YbB2C2 (space group Pbcn) was studied in r²SCAN, where its heat of formation equals -0.40 eV atom⁻¹.

Within r²SCAN, TlAgMg2Te3 (space group P3m1) is found to have a heat of formation of -0.66 eV atom⁻¹.

ScNbB4 (space group Immm) was studied in r²SCAN, where its ρ(300 K) for 8 nm × 8 nm wire from r2SCAN equals 31.3 micro-ohm cm.

Within r2SCAN+rVV10, Li2Ti3S6 (space group R-3) is found to have a total magnetic moment per atom of 0.00 μB/atom.

AcNbO4 (space group I41/a) (temperature: 600) was studied in Boltzmann equation in PET-MAD (on a structure that the potential relaxed and DFT didn't), where its mean lattice thermal conductivity κL at 600 K (BTE, machine learning potential) equals 2.00 W/mK, its κph at 600 K along the most thermally conductive direction, from the BTE using a machine learning potential (MLP) equals 2.00 W/mK, its lowest principal lattice thermal conductivity (LTC) at 600 K from a phonon BTE calculation with a machine learning potential (MLP) equals 2.00 W/mK, its κph anisotropy ratio (max/min, 600 K, MLFF + BTE) equals 1.00, its isotropic average of κl at 600 K in the absence of isotopic disorder (MLFF-based Boltzmann transport calculation) equals 2.00 W/mK and its average phonon linewidth as a percentage of frequency at 600 K from a BTE calculation with a machine learning potential (MLP) equals 5.2 %.

As measured, AlN (P63mc) has a volume of 10.43 Å³/atom (diffraction). w-AlN was studied in r2SCANh, where its cell volume per atom equals 10.3 Å^3/atom.

In the lab, BeAl2O4 (chrysoberyl, Pnma) shows a refractive index of 1.75 (at 589 nm, single value) and a size of the birefringence of 0.009 (single crystal, approximate). BeAl2O4 (space group R32) was studied in r2SCAN, of the electrons alone, at long wavelengths, where its real part of the refractive index equals 1.504 and its refractive index anisotropy (Δn) equals 0.035.

Within r²SCAN, Zr3Nb2Si3C (space group Pc) is found to have a heat of formation of -0.67 eV atom⁻¹.

BaCN2 (space group R-3m) was studied in r²SCAN, where its total magnetic moment per atom equals 0.00 μB/atom.

Li3Ga5Si2 (space group P-4m2) was studied in r²SCAN, where its heat of formation equals -0.15 eV atom⁻¹.

CsCuIn2S4 (space group I-4m2) was studied in r2SCAN+rVV10, where its cell volume per atom equals 24.9 Å^3/atom.

Within r2SCAN+rVV10, Cd(OH)Cl (space group P63mc) is found to have an average electron effective mass of 0.33 m₀.

CaTaN2 (space group R-3m) was studied in PBEsol, quasi-harmonic to first order, where its direction-averaged linear CTE at room temperature from PBEsol equals 8.7 10⁻⁶/K, its PBEsol mean coefficient of linear thermal expansion (CLTE) between 300 and 1000 K equals 10.1 10⁻⁶/K, its GGA-PBEsol mean Grüneisen coefficient at room temperature equals 1.94 and its isochoric thermal pressure coefficient at room temperature calculated with the PBEsol functional equals 5.41 MPa/K.

Within phonons alone in PBEsol, at 300 K, YNbGeH (space group I4/mmm) is found to have a 300 K mean free path of conduction electrons of 10.6 nm.

Ba2CaCl6 (space group Immm) was studied in r²SCAN, where its optical dielectric constant equals 2.86.

Within r2SCAN+D4, Ga2PSCl (space group Pmn21) is found to have a D_calc of 3.50 g cm⁻³ and an energy relative to the most stable decomposition products of 4 meV/atom.

Within GGA-PBE, Mo6IrSi (space group Pm-3) (compare: mixture) is found to have a volume per atom (PBE) of 15.18 Å^3/atom and a ΔEf (PBE) of -0.217 eV atom⁻¹.

Within DD-r2SCANH with spin-orbit coupling, Rb2CaH4 (space group I4/mmm) is found to have a calculated VBM–CBM gap of 6.13 eV.

Within r²SCAN, Mg6IrAl2 (space group P-62m) is found to have a hyperbolic window width ΔE of 0.00 eV, a CIE 1976 a,b chroma of 3, a CIE 1976 lightness (L*) of 86, a CIELAB a* of 3, a CIELAB b* of 0.00 and a lowest plasma energy ħω_p over all polarisations of 4.78 eV.

Tl2(BH4)Cl (space group R3m) was studied in vdW-DF-cx, where its cell volume per atom equals 17.4 Å^3/atom.

Within r²SCAN, NaAlSiS4 (space group I-4) is found to have a calculated smallest direct gap of 4.21 eV.

Within a learned potential, quasi-harmonic to first order, on a structure that the potential relaxed and DFT didn't, TiP2S7 (space group Fdd2) is found to have a MLIP-predicted CLTE at room temperature, averaged over the three axes of 16.8 10⁻⁶/K, an average Grüneisen parameter at room temperature from a machine-learning potential of 0.42, an αV KT (300 K, ML potential) of 0.59 MPa/K, an a-axis CTE at room temperature (MLIP) of 30.1 10⁻⁶/K, a b-axis CTE at room temperature (ML potential) of 1.5 10⁻⁶/K and a MLIP-predicted c-axis CTE at room temperature of 18.9 10⁻⁶/K.

Within r2SCAN, without spin-orbit coupling, averaged at 300 K, RbIn4Br5 (space group P4/mmm) is found to have a mean hole effective mass mh* of 0.64 m₀.

As measured, ThSe2 (Pnma) has a volume of 25.41 Å³/atom (diffraction). Within rev-vdW-DF2, ThSe2 (space group P21/m) is found to have a cell volume per atom of 25.3 Å^3/atom.